Calculated properties

r2SCAN predicts that Cs2PdPt3O6 [#166] has a mean atomic volume of 18.3 Å³ per atom.

r2SCAN predicts that La8Ag2Au [#12] has a mean atomic volume of 31.9 Å³ per atom.

r2SCAN gives Ba2NiSi3 [#69] a mean atomic volume of 24.7 Å³ per atom.

r²SCAN+rVV10 predicts that C5H6N2O4 [#2] has a mean atomic volume of 9.1 Å³ per atom. As measured, C5H6N2O4 (P-1) has a volume of 9.88 Å³/atom (293 K, diffraction).

r²SCAN+rVV10 gives KNaAgP [#11] a mean atomic volume of 24.4 Å³ per atom.

r2SCAN gives VMn4Al3 [P4/mmm] a mean atomic volume of 14.0 Å³ per atom.

r2SCAN predicts that Y3Co6Ga2 [#229] has a mean atomic volume of 16.0 Å³ per atom.

r²SCAN+rVV10 gives KBaSeBr [#123] a mean atomic volume of 35.5 Å³ per atom.

r2SCAN predicts that NaLaCr2O8 [#119] has a mean atomic volume of 14.5 Å³ per atom.

r2SCAN predicts that Rb2NaInF6 [#225] has a mean atomic volume of 16.2 Å³ per atom.

r2SCAN predicts that YAsSe [#139] has a mean atomic volume of 22.3 Å³ per atom.

r2SCAN gives SrPd3AuIn [#187] a mean atomic volume of 20.4 Å³ per atom.

r2SCAN gives Ca2Ir2In3Ge [Cm] a mean atomic volume of 21.4 Å³ per atom.

r²SCAN+rVV10 predicts that CsMgPuTe3 [#63] has a mean atomic volume of 38.3 Å³ per atom.

r²SCAN+rVV10 gives RbCeFeS3 [Cmcm] a mean atomic volume of 26.3 Å³ per atom.

r²SCAN+rVV10 gives Rb2YBiTe4 [#10] a mean atomic volume of 37.6 Å³ per atom.

r²SCAN+rVV10 gives KBa2O [Cmme] a mean atomic volume of 54.6 Å³ per atom.

r2SCAN predicts that NaLiRuF6 [#15] has a mean atomic volume of 12.5 Å³ per atom.

r2SCAN predicts that Co4Rh5 [#139] has a mean atomic volume of 12.8 Å³ per atom.

r2SCAN predicts that Cu2TiAl [#225] has a mean atomic volume of 13.4 Å³ per atom. In experiments on Cu2TiAl (Fm-3m), the volume is 13.66 Å³/atom (diffraction).

r2SCAN predicts that Li3AgNp2S6 [#12] has a mean atomic volume of 20.1 Å³ per atom.

r²SCAN+U gives Tl3Zn2MnF9 [#164] a mean atomic volume of 14.4 Å³ per atom.

r2SCAN predicts that BaYAu [#129] has a mean atomic volume of 33.8 Å³ per atom.

r²SCAN+U+rVV10 gives CsSrMnCl6 [#5] a mean atomic volume of 33.8 Å³ per atom.